Q: What does LDA give for CaGa4O7 [C2/c] (remark: doubtful: it includes the strain energy of another functional's geometry)?
A: The enthalpy of formation is -2.31 eV per atom.

Q: What does PBEsol give for Pd2Au2Sn [I4/mmm]?
A: The B0 is 161 GPa.

Task: estimate the PET-OMAD-S (machine-learned potential) result for B1 yttrium mononitride (+0.5% biaxial strain in the (001) plane).
Answer: cell volume per atom 14.4 A^3/atom
Experimentally, unstrained YN (Fm-3m) has a volume of 14.65 Å³/atom (diffraction).

Q: What does r2SCAN give for NiAl2 [P21/m]?
A: The unit-cell parameter a is 4.444 angstrom, the lattice constant b is 2.762 angstrom, the c is 6.491 angstrom, the density is 4.700 g/cm^3, the avg. NN distance rNN is 2.475 angstrom and the cell angle beta (conventional cell) is 92.36 °.

Q: What does EAM (force field) give for Pt3Au2 [P-3m1] (+1% biaxial strain in the (11-20) plane)?
A: The cell volume per atom is 16.8 A^3/atom.

Q: What does r2SCAN give for Ba2CoAgN [P4/mmm]?
A: The cell volume per atom is 23.7 A^3/atom.

Q: What does LDA give for ordered InP0.4As0.4Sb0.2 [I-4m2] (remark: doubtful: it includes the strain energy of another functional's geometry)?
A: The enthalpy of formation is -0.15 eV per atom.

Q: What does r2SCAN give for Y6AlCr2N3 [C2/m] (remark: not the ground state)?
A: The electronic density of states near the Fermi level (within about 0.4 eV) is 0.484 states/eV per atom, the spin polarisation of the electronic states near the Fermi level is 7.43 %, the largest normal-mode wavenumber at the simulation cell's Brillouin-zone center is 414.7 cm^-1, the maximum spin magnetic moment on a single atom is 4.181 μ_B and the energy of mixing ΔE_mix (reference states: Y2CrN and Y2AlN, both in space group R-3m) is -13.04 meV/atom.

Task: estimate the PBEsol result for TiCo4Au [F-43m] (remark: doubtful).
Answer: B0 202 GPa

Task: estimate the PET-MAD-S 1.6 (machine-learned potential) result for zirconium monogermanide [Pnma].
Answer: lowest zone-center optical phonon frequency (negative if imaginary) 97.65 cm^-1

Q: What does PBEsol give for La3CaMg2 [P4/mmm]?
A: The elastic stiffness coefficient c33 is 34.30 GPa, the elastic stiffness coefficient c44 is 30.20 GPa, the Drude ħω_p (rms average over x, y and z) is 2.341 eV, the ab-plane unscreened plasma frequency is 2.741 eV, the ρ0λ averaged over transport directions is 31.50 10⁻¹⁶ Ω m² and the ab-plane ρ × λ is 23.85 10⁻¹⁶ Ω m².

Task: estimate the PET-OMat-S (machine-learned potential) result for Zn3C [R-3m].
Answer: cell volume per atom 14.6 A^3/atom

Q: What does r2SCAN give for ZnAlPO [Pca21]?
A: The hole effective mass (harmonic mean over directions) is 0.798 m_e.

Task: estimate the r2SCAN result for Ag3O [P-31m].
Answer: enthalpy of formation -0.13 eV per atom

Q: What does PBEsol give for NbPt2 [Fd-3m] (on the lattice of NbCo2)?
A: The lowest zone-center optical phonon frequency (negative if imaginary) is -98.22 cm^-1.

Task: estimate the r2SCAN+D3(BJ)-ATM result for YLuH4 [P4/mmm] (1 + 1 superlattice).
Answer: electronic density of states near the Fermi level (within about 0.4 eV) 0.199 states/eV per atom, Drude ħω_p (rms average over x, y and z) 4.898 eV, ab-plane unscreened plasma frequency 4.892 eV, c-axis unscreened plasma energy 4.910 eV, ρ0λ averaged over transport directions 14.73 10⁻¹⁶ Ω m² and ab-plane ρ × λ 14.60 10⁻¹⁶ Ω m²